[DFT-r2SCAN] AgMo6S8 (space group R-3): volume = 18 Å³/atom
[DFT-r2SCAN] MgCoAl5 (space group P4/mmm): volume = 16 Å³/atom
[DFT-r2SCAN] LuOsB4 (space group Pbam): volume = 10 Å³/atom
[DFT-r2SCAN] SrEuRu4P4 (space group P4/mmm): volume = 18 Å³/atom
[DFT-r2SCAN] Ag3TaS4 (space group I-43m): volume = 20 Å³/atom
[DFT-r2SCAN] Sr4As4O5Se5 (space group C2): volume = 23 Å³/atom
[r2SCAN+U] chromic arsenate (space group Cmcm): volume = 11 Å³/atom
[r2SCAN+U] CoZrCl5F (space group P1): volume = 26 Å³/atom
[r2SCAN+rVV10] LiPbF3 (space group P6_3mc): volume = 12 Å³/atom
[DFT-r2SCAN] vanadium(IV) oxide (space group P4/nmm): volume = 10 Å³/atom; vs experiment: VO2 (P21/c): volume = 9.79 Å³/atom (diffraction)
[DFT-r2SCAN] Sc5Ta5Os6Pt2 (space group P4mm): volume = 17 Å³/atom
[DFT-r2SCAN] BaPt2Ag3 (space group P6/mmm): volume = 21 Å³/atom
[DFT-r2SCAN] SbBO4 (space group Cmcm): volume = 10 Å³/atom
[DFT-r2SCAN] Gd3Au4Bi4 (space group P-43m): volume = 29 Å³/atom
[r2SCAN+rVV10] K2AgFeI6 (space group C2): volume = 41 Å³/atom
[r2SCANh] TlInO2 (space group R-3m): volume = 15 Å³/atom
[DFT-PBE] diyttrium tritelluride (space group Fddd): volume = 35 Å³/atom
[DFT-r2SCAN] LiLa2Al3 (space group P63/mmc): volume = 23 Å³/atom
[DFT-r2SCAN] RhPt3Zn4 (space group I4/mmm): volume = 14 Å³/atom
[r2SCAN+U] Ca4SnO6 (space group R-3c): volume = 13 Å³/atom
[DFT-r2SCAN] Ra2LaBiO6 (space group P4/mnc): volume = 18 Å³/atom
[DFT-r2SCAN] NiMnO3 (space group R3c): volume = 9 Å³/atom
[r2SCAN+U] PbNi2F6 (space group Fm-3m): volume = 14 Å³/atom
[r2SCAN+U] MnAu2F8 (space group P2_1/c): volume = 15 Å³/atom